| crystal | space group | system | theory | remark | result | experimental value |
|---|---|---|---|---|---|---|
| AgC2N3 | Pnma | - | DFT-PBEsol | without LO-TO splitting | highest-frequency Γ mode without LO–TO splitting 2337 cm⁻¹ | - |
| Nb-V-Au compound NbV2Au3 | P4/mmm | - | DFT-HSE06 | doubtful: it includes the strain energy of another functional's geometry | E_f 0.05 eV/atom | - |
| Y2PdAuAl4 | Amm2 | - | DFT-PBEsol | without LO-TO splitting | highest-frequency Γ mode without LO–TO splitting 364 cm⁻¹ | - |
| Rb-K-Zn-Sn compound RbKZnSn | P21/m | (001) in-plane biaxial strain of +1.2% | DFT-r2SCAN | without LO-TO splitting | highest-frequency Γ mode without LO–TO splitting 237 cm⁻¹ | - |
| Sc-Pd-Ga compound ScPdGa5 | P4/mmm | - | DFT-HSE06 | - | calculated bandgap energy 0.00 eV | - |
| NbCu | P4/mmm | - | DFT-PBEsol | - | DOS within ~0.2 eV of E_F 0.864 states/eV per atom; Fermi-surface average of v_F 5.088 10⁵ m/s; Hill-averaged shear modulus G_H 60.44 GPa; Young's modulus (Voigt–Reuss–Hill average) 163.2 GPa; c11 255.9 GPa; c12 140.5 GPa | - |
| zirconium ruthenium iodide (ZrRuI6) | P31m | - | rVV10 | - | E_f -0.97 eV/atom | - |
| SrZn2O3 | Immm | - | MACE-MPA-0+D3(BJ) (machine-learned potential) | - | Hill-averaged shear modulus G_H 60.42 GPa; Young's modulus (Voigt–Reuss–Hill average) 156.4 GPa; VRH Poisson's ratio 0.295; polycrystalline longitudinal elastic wave velocity v_l 5.938 km s⁻¹; transverse elastic wave velocity in the polycrystal 3.204 km s⁻¹; Debye temperature from elastic constants 458.5 K | - |
| zinc sulfide (ZnS) | P3m1 | (11-20) in-plane biaxial strain of +2% | Stillinger-Weber (force field) | - | atomic volume 20.2 Å^3/atom | unstrained ZnS (10-layer polytype, P63mc): volume 19.76 Å³/atom (diffraction) |
| Ag-Ni-Zn compound AgNi4Zn5 | P4/mmm | - | TM | - | DOS within ~0.2 eV of E_F 0.359 states/eV per atom | - |
| BaYPd2P2 | P-3m1 | - | DFT-PBEsol | - | bulk modulus 97 GPa | - |
| Ti-Pt-Pd compound TiPt6Pd | P4/mmm | (001) in-plane biaxial strain of +2% | DFT-HSE06 | - | atomic volume 15.2 Å^3/atom | - |